{"compound": "manganese metal", "space_group": "Im3̄m, no. 229", "system": "3 GPa", "method": "DFT-PBEsol", "total magnetic moment per atom [Bohr magnetons per atom]": 0.66}
{"compound": "MnMgSe₂", "space_group": "R3m, no. 160", "method": "DFT-PBEsol", "remark": "not the ground state", "total magnetic moment per atom [Bohr magnetons per atom]": 1.25}
{"compound": "MnRu₃", "space_group": "P2/m, no. 10", "system": "at the lattice parameters of MnFe₃", "method": "WC", "total magnetic moment per atom [Bohr magnetons per atom]": 0.43}
{"compound": "Fe5B2Si", "space_group": "I4/mcm", "system": "-0.75% uniaxial strain along [001]", "method": "RPBE", "total magnetic moment per atom [Bohr magnetons per atom]": 1.11, "observed": "unstrained Fe5B2Si (tetragonal Cr5B3 type, I4/mcm): saturation moment per atom = 1.133 μB (ceramic, 5 K, SQUID magnetometry)"}
{"compound": "Pd₂NiCd", "space_group": "Pmm2, no. 25", "system": "spins antiparallel between neighbouring (001) planes", "method": "DFT (LDA)", "total magnetic moment per atom [Bohr magnetons per atom]": 0.00}
{"compound": "TiVO₄", "space_group": "I4̄m2, no. 119", "system": "4 GPa", "method": "DFT (LDA)", "total magnetic moment per atom [Bohr magnetons per atom]": 0.14}
{"compound": "beta-cobalt", "method": "PW91", "total magnetic moment per atom [Bohr magnetons per atom]": 1.62, "observed": "saturation moment per atom = 1.7 μB (fcc, bulk phase value)"}
{"compound": "tricobalt tellurate", "space_group": "R3, no. 146", "method": "DFT-r2SCAN", "remark": "not the ground state", "total magnetic moment per atom [Bohr magnetons per atom]": 0.90}
{"compound": "La₃Re₂O₁₀", "space_group": "C2/m, no. 12", "system": "under biaxial strain of -0.75% in the (001) plane", "method": "LAK", "total magnetic moment per atom [Bohr magnetons per atom]": 0.07}
{"compound": "nickel monosulfide", "space_group": "Fm3̄m, no. 225", "system": "+4.5% axial strain along [111] at fixed cross-section", "method": "DFT (LDA)", "total magnetic moment per atom [Bohr magnetons per atom]": 0.00}
{"compound": "Mn₃Fe₃Ga₂", "space_group": "C2/m, no. 12", "method": "DFT-r2SCAN", "total magnetic moment per atom [Bohr magnetons per atom]": 1.60}
{"compound": "nickel(II) iodide", "system": "nanosheet", "method": "PW91+U", "total magnetic moment per atom [Bohr magnetons per atom]": 0.67}
{"compound": "K₂Cr₄O₉", "space_group": "P4₂/m, no. 84", "method": "PBE+U", "total magnetic moment per atom [Bohr magnetons per atom]": 0.00}
{"compound": "FeB", "space_group": "I41/amd", "method": "rev-vdW-DF2", "total magnetic moment per atom [Bohr magnetons per atom]": 0.66, "observed": "FeB (Pnma): saturation moment per atom = 0.56 μB (extrapolated to 0 K)"}
{"compound": "AgCuCoSn", "space_group": "F4̄3m, no. 216", "method": "DFT-r2SCAN", "total magnetic moment per atom [Bohr magnetons per atom]": 0.41}
{"compound": "Co3Cu4Ti", "space_group": "P3m1", "method": "DFT-PBEsol", "total magnetic moment per atom [Bohr magnetons per atom]": 0.57}
{"compound": "SrVO₂Se", "space_group": "P4/mmm, no. 123", "system": "at the lattice parameters of SrNbO₂Se", "method": "revPBE", "remark": "doubtful", "total magnetic moment per atom [Bohr magnetons per atom]": 0.20}
{"compound": "manganese diboride", "space_group": "P6/mmm, no. 191", "system": "ε_biax = -3.6% in the (112̄0) plane, all other strains zero", "method": "DFT-r2SCAN", "remark": "not the ground state", "total magnetic moment per atom [Bohr magnetons per atom]": 0.73, "observed": "unstrained MnB2 (AlB2 type, P6/mmm): saturation moment per atom = 0.0833 μB (bulk magnetic measurements)"}
{"compound": "NaAgMnF₆", "space_group": "P4₂nm, no. 102", "method": "PBE+U", "total magnetic moment per atom [Bohr magnetons per atom]": 0.33}
{"compound": "CoNiAl₂", "space_group": "Imm2, no. 44", "method": "DFT-PBE", "total magnetic moment per atom [Bohr magnetons per atom]": 0.14}
{"compound": "CrTiHfN3", "space_group": "P3m1", "system": "+2% biaxial strain in the (0001) plane, other dimensions held", "method": "DFT-PBE", "total magnetic moment per atom [Bohr magnetons per atom]": 0.32}
{"compound": "Ni₈CN", "space_group": "P4/mmm, no. 123", "method": "DFT-PBEsol", "total magnetic moment per atom [Bohr magnetons per atom]": 0.22}
{"compound": "1T-vanadium disulfide", "system": "at the lattice parameters of CrS₂", "method": "r2SCAN+rVV10", "total magnetic moment per atom [Bohr magnetons per atom]": 0.34}
{"compound": "monoclinic gadolinia", "method": "DFT-PBE", "total magnetic moment per atom [Bohr magnetons per atom]": 2.80}